{"formula": "CeIr2P2", "sg": "P4/nmm", "xc": "DFT-PBEsol", "enthalpy of formation [eV atom⁻¹]": -1.08}
{"formula": "CoPd", "sg": "R-3m", "case": "1.5 GPa", "xc": "DFT (LDA)", "net magnetic moment μ [μB/atom]": 1.08, "experiment": "CoPd (Fm-3m) at ambient pressure: saturation moment per atom 1.16 μB (extrapolated to 0 K and infinite field, magnetic induction)"}
{"formula": "FeNiB", "sg": "Ima2", "case": "+3.6% equibiaxial strain in (001)", "xc": "DFT-PBE", "atomic volume [Å3/atom]": 9.4}
{"formula": "hexagonal diamond Si", "sg": "P63/mmc", "xc": "hybrid DFT (HSE06)", "computed electronic band gap [eV]": 1.29, "experiment": "optical gap 1.2 eV (4H, single crystal)"}
{"formula": "Bi2RuAlO6", "sg": "Fm-3m", "xc": "DFT (LDA)", "remark": "doubtful", "highest spin moment of any atom [μB]": 0.000}
{"formula": "PbCdS2", "sg": "P3m1", "xc": "DFT (r2SCAN)", "enthalpy of formation [eV atom⁻¹]": -0.59}
{"formula": "rhombohedral BaTiO3", "sg": "R3m", "xc": "HSE03", "computed direct band gap [eV]": 3.810, "experiment": "BaTiO3 (tetragonal, P4mm): smallest direct gap 3.05 eV (single crystal, 298 K, from k^2 extrapolation, optical absorption edge)"}
{"formula": "Mn4Te3Se", "sg": "Pm-3m", "xc": "DFT (LDA)", "remark": "not the ground state", "D(E) averaged from about 0.2 eV below to about 0.2 eV above EF [states/eV per atom]": 0.842, "spin polarization near the Fermi level [%]": -49.96, "highest spin moment of any atom [μB]": 4.193}
{"formula": "MnFe2Pd4Ni5", "sg": "Pmm2", "xc": "SevenNet-l3i5 (machine-learned potential)", "atomic volume [Å3/atom]": 12.7}
{"formula": "MnZn3", "sg": "P4/mmm", "case": "+0.75% biaxial strain in the (100) plane", "xc": "DFT-PBE", "D(E) averaged from about 0.4 eV below to about 0.4 eV above EF [states/eV per atom]": 0.437, "highest spin moment of any atom [μB]": 2.813, "strain energy [meV atom⁻¹]": 0.607, "mean in-plane normal stress in the tension-positive convention [GPa]": 1.355, "experiment": "unstrained MnZn3 (α): ordered moment 2.5 μB (for Mn, neutron diffraction)"}
{"formula": "GaAlSb2", "sg": "R3m", "xc": "PBE0@PBE", "computed direct band gap [eV]": 1.096}
{"formula": "wurtzite InN", "sg": "P63mc", "case": "+1.5% biaxial strain in the (0001) plane, other dimensions held", "xc": "MACE-MPA-0 (machine-learned potential)", "frequency of the lowest Γ-point optical mode (negative values denote imaginary frequencies) [1/cm]": 92.83}
{"formula": "hcp Sm", "xc": "DFT-PBEsol", "calculated density [g cm⁻³]": 7.248, "mean distance to the closest neighbouring atom [angstrom]": 3.639, "unit cell dimension a [angstrom]": 3.666, "lattice constant c [angstrom]": 5.919, "average distance from the Sm site to its 12 nearest neighbors [angstrom]": 3.652, "experiment": "density 7.352 g/cm³ (β, close-packed hexagonal, 723 K), a = 3.663, c = 5.845 Å (β, hcp, phase stable above 734 C)"}
{"formula": "cubic Si3N4", "xc": "DFT-PBE", "computed direct band gap [eV]": 3.331, "experiment": "band gap 5.05 eV (γ, spinel)"}
{"formula": "PbGe9", "sg": "Imm2", "case": "under uniaxial strain of -4.5% in the [100] direction", "xc": "DFT-PBEsol", "computed electronic band gap [eV]": 0.00}
{"formula": "LuFe6Ge3Si3", "sg": "P-6m2", "xc": "DFT-PBEsol", "enthalpy of formation [eV atom⁻¹]": -0.48}
{"formula": "SiC", "sg": "P-6m2", "xc": "DFT-PBE", "atomic volume [Å3/atom]": 9.1, "experiment": "SiC (R3m): volume 10.33 Å³/atom (diffraction)"}
{"formula": "HfZrSi2O8", "sg": "Cmm2", "xc": "PBE0", "computed direct band gap [eV]": 5.354}
{"formula": "MoReS2Se2", "sg": "P3m1", "xc": "SCAN", "D(E) averaged from about 0.2 eV below to about 0.2 eV above EF [states/eV per atom]": 0.438}
{"formula": "Ba3HfSn2O9", "sg": "P4/mmm", "case": "-2% equibiaxial strain in (001)", "xc": "HSE06@PBE", "computed electronic band gap [eV]": 3.39}
{"formula": "Cr3MnSe4", "sg": "P2/m", "case": "under uniaxial strain of +2.4% in the [100] direction", "xc": "PET-OMat-S (machine-learned potential)", "strain energy [meV atom⁻¹]": 1.815, "longitudinal stress in uniaxial tension (+) or compression (−) [GPa]": 1.321}
{"formula": "LaYAl2O6", "sg": "I-42m", "case": "-1.5% equibiaxial strain in (001)", "xc": "SevenNet-0 (machine-learned potential)", "strain energy [meV atom⁻¹]": 4.665, "mean in-plane normal stress in the tension-positive convention [GPa]": -4.766}
{"formula": "InAl2P2Sb", "sg": "P3m1", "xc": "DFT-PBEsol", "enthalpy of formation [eV atom⁻¹]": -0.27}
{"formula": "SiGe", "sg": "Amm2", "case": "+1.2% biaxial strain in the (100) plane", "xc": "PBE0", "computed electronic band gap [eV]": 1.47, "experiment": "Si0.5Ge0.5 (alloy, amorphous): optical gap 1.43 eV (film, hydrogenated a-Si,Ge:H, about 50 at.% Ge, magnetron sputtered, Tauc plot)"}
{"formula": "AsSb3", "sg": "Cm", "xc": "optB88-vdW", "remark": "doubtful", "D(E) averaged from about 0.2 eV below to about 0.2 eV above EF [states/eV per atom]": 0.084}
{"formula": "Ba3VO5", "sg": "I4/mcm", "xc": "DFT (LDA)", "remark": "without LO-TO splitting", "highest optical phonon frequency at Γ [1/cm]": 728}
{"formula": "CsCl-type InSe", "sg": "Pm-3m", "xc": "DFT-PBE", "atomic volume [Å3/atom]": 24.3}
{"formula": "L21 Cu2NiSn", "xc": "DFT-PBE", "atomic volume [Å3/atom]": 14.1, "experiment": "volume 13.26 Å³/atom (diffraction)"}
{"formula": "HfSnS4", "sg": "P-3m1", "case": "0.5 GPa", "xc": "PBE+D3(BJ)", "remark": "without LO-TO splitting", "highest optical phonon frequency at Γ [1/cm]": 358}
{"formula": "ZnTe", "sg": "P63mc", "xc": "DFT-PBE", "atomic volume [Å3/atom]": 29.5, "experiment": "ZnTe (F-43m): volume 28.22 Å³/atom (diffraction)"}
{"formula": "SnGe2Si3N8", "sg": "Pm", "case": "+2.4% equibiaxial strain in (010)", "xc": "DFT (r2SCAN)", "remark": "without LO-TO splitting", "highest optical phonon frequency at Γ [1/cm]": 1016}
{"formula": "In2NSb", "sg": "P-4m2", "xc": "DFT-PBE", "frequency of the lowest Γ-point optical mode (negative values denote imaginary frequencies) [1/cm]": 56.44}